Computed values

## MgY2Rh2 in Immm, at 3 GPa
GGA-PBEsol results
near-Fermi-level density of states (DOS, window half-width ≈ 0.2 eV): 0.529 states/eV per atom

## CaAg3Ga2 in Cmmm, +1% biaxial strain in the (001) plane
r2SCAN meta-GGA results
remark: without LO-TO splitting
ω$_{max}$(Γ): 214 1/cm

## KCuS in Cmcm, no. 63
N12 results
calculated direct gap E$_g$,dir: 0.795 eV

## Cs$_2$NaAsBr$_6$ in Fm-3m, no. 225
MACE-MPA-0 (machine-learned potential) results
E$_f$: -1.4 eV per atom

## WPdPt in Cmcm, no. 63, biaxially strained by +3.6% in the (100) plane
DFT-LDA results
V/N: 15 Å³/atom

## MgPb$_2$Sn$_2$Se$_5$ in R3m, no. 160
GGA-PBEsol results
E$_f$: -0.6 eV per atom

## chalcopyrite copper indium sulfide, (001) in-plane biaxial strain of +3%, no out-of-plane cell relaxation
GGA-PBEsol results
remark: without LO-TO splitting
ω$_{max}$(Γ): 288 1/cm
expt.: unstrained CuInS2 (I-42d): highest zone-centre phonon = 328 cm⁻¹ (infrared spectroscopy)

## Cs3Rb2LiSb2 in R-3m
HSE06 hybrid DFT results
calculated direct gap E$_g$,dir: 1.665 eV

## Rb2MgH4 in I4/mmm
GGA-PBEsol results
V/N: 17 Å³/atom

## Sn$_2$AlNbO$_6$ in Pmm2, no. 25
HSE06 hybrid DFT results
E$_f$: -2.2 eV per atom

## wurtzite beryllium telluride, biaxially strained by -0.75% in the (11-20) plane
GLLB-SC results
calculated direct gap E$_g$,dir: 3.873 eV
expt.: unstrained BeTe (zinc blende, F-43m): smallest direct gap = 4.1 eV (300 K, optical reflection)

## Sr$_3$TaN$_3$ in Cmcm, no. 63, in the Ca$_3$TaN$_3$ lattice
GGA-PBEsol results
remark: without LO-TO splitting
ω$_{max}$(Γ): 836 1/cm

## InGaAlN$_3$ in P3m1, no. 156
GGA-PBEsol results
calculated direct gap E$_g$,dir: 0.809 eV

## CoWF$_6$ in R-3, no. 148
GGA-PBEsol results
net magnetization: 0.1 μ_B/atom

## CdAlNO in Pmc2$_1$, no. 26
MVS results
calculated band-gap energy: 1.4 eV

## chalcopyrite cadmium germanium arsenide, uniaxial strain ε = -1.5% along [110]
GGA-PBEsol results
V/N: 25 Å³/atom